CsN2Sb [Fd-3m] (under an applied pressure of 1 GPa) was studied in DFT (PBEsol), where its volume equals 22 Å³/atom.

perfluoropentacene [P2_1/c] (biaxially strained by -1% in the (010) plane) was studied in HSE12, where its calculated band gap equals 1.3 eV. When C22F14 (P21/c) is measured, the band gap is 2.5 eV (film, 10 nm).

Hf3N8Ta5 [Amm2] was studied in DFT (r2SCAN), where its density equals 14.73 g/cm³, its mean distance to the nearest neighbour equals 2.214 Å, its lattice constant a equals 5.549 Å, its lattice constant b equals 6.033 Å, its lattice constant c equals 10.45 Å and its mean distance from the Hf site to its 6 nearest neighbours equals 2.236 Å.

Within HISS, PtNi2Ge4 [R-3m] is found to have a density of states within about 0.2 eV of the Fermi level of 0.231 states/eV per atom.

Within r2SCAN+D3(BJ), C8H9IN2O3 [P-1] (remark: doubtful) is found to have a mean electron effective mass of 3.24 m_e.

LaLi2NaP2 [P-3m1] was studied in DFT (r2SCAN), where its volume equals 19 Å³/atom.

Al2LaLuO6 [P4/mmm] (under an applied pressure of 12 GPa) was studied in DFT (r2SCAN), where its mean electron effective mass equals 0.49 m_e.

Within DFT (r2SCAN), Cu2InGaS4 [I-42m] (at 4.5 GPa) is found to have a mean electron effective mass of 0.15 m_e.

InGa5P3As3 [Pmm2] was studied in DFT (r2SCAN), where its formation energy equals -0.5 eV/atom.

AgCu3Pd2 [Fddd] was studied in DFT (r2SCAN), where its calculated band gap equals 0.0 eV.

Within PET-MAD-S 1.6 (machine-learned potential), Si4TaTi2W4Zr [Amm2] is found to have a formation energy of -0.5 eV/atom.

NpSn3 [Pm-3m] was studied in PBEsol+SOC, where its net magnetic moment equals 0.0 μB/atom.